TlAg2Ga3Al4Se12 (P21, no. 4) by DFT-r2SCAN → net moment 0.00 μB/atom
Fe7Ga4Al20 (Pm-3, no. 200) by DFT-r2SCAN → energy of formation -0.18 eV/atom
Y6N5 (C2/m, no. 12) by DFT-r2SCAN → density 5.61 g/cm³, energy above competing phases 10 meV/atom, cohesive energy 6.20 eV/atom, states at Fermi level 0.19 per eV per atom
KNaLi2Mg2Si2S8 (Pca21, no. 29) by r²SCAN+rVV10 → energy above competing phases 24 meV/atom
Na2Mg2AlP3O12 (C2), element: Na by a learned potential, harmonic, on a structure that the potential relaxed and DFT didn't → lowest optical phonon at Γ (negative if imaginary) by a learned potential 69 cm⁻¹, highest phonon at Γ without the LO shift by a learned potential 1195 cm⁻¹, lowest phonon among the waves that double the cell (negative if imaginary) by a learned potential 16 cm⁻¹, top of the phonon spectrum by a learned potential 1232 cm⁻¹
15R-ZnS by TASK → computed excess of the least direct gap over the band gap in TASK 0.00 eV
RbKAs (R-3m, no. 166) by DFT-r2SCAN → volume 36.2 Å³/atom
CuCdBeAlTe4 (I-4) by r²SCAN+rVV10 → shear modulus 25 GPa, Young's modulus 66 GPa
CuGaGe2Te6 (C222, no. 21) by DFT-HSE06 → computed least direct gap 0.51 eV, density 5.59 g/cm³, energy above competing phases 25 meV/atom
CoBe5 (F-43m, no. 216) by DFT-r2SCAN → energy of formation -0.14 eV/atom
Cs2KCrF6 (Fm-3m), (100) surface by DFT-r2SCAN → surface energy 0.44 J/m2
rock-salt MgS (Fm-3m), wavelength: 193 by HSE06 with independent particles → absorption coefficient at 193 nm on HSE06's bands 76.11 per μm, electronic permittivity by independent particles on HSE06's bands 4.92, Abbe number on HSE06's bands 26.3; vs experiment: electronic permittivity = 5.11 (rock-salt)
OsAl (Pm-3m, no. 221) by a learned potential, quasi-harmonic to first order, on a structure that the potential relaxed and DFT didn't → mean linear thermal expansion at 300 K by a learned potential 7.2 10⁻⁶/K, mean linear thermal expansion from 300 to 1000 K by a learned potential 7.8 10⁻⁶/K, mean Grüneisen parameter at 300 K by a learned potential 1.92, thermal pressure coefficient at 300 K by a learned potential 5.27 MPa/K, thermal expansion along a at 300 K by a learned potential 7.2 10⁻⁶/K, thermal expansion along b at 300 K by a learned potential 7.2 10⁻⁶/K
Sr2PbZrO6 (P21/c, no. 14) by DFT-r2SCAN → change of the gap with temperature near 300 K at a fixed lattice, with r2SCAN's phonons -0.627 meV/K
BaAg8 (Cmcm, no. 63) by DFT-PBEsol → density 8.53 g/cm³, energy above competing phases 55 meV/atom, states at Fermi level 0.29 per eV per atom
WO3 (P2, no. 3) by DFT-r2SCAN → energy of formation -2.31 eV/atom; vs experiment: WO3 (P21/c): formation enthalpy = -842.9 kJ/mol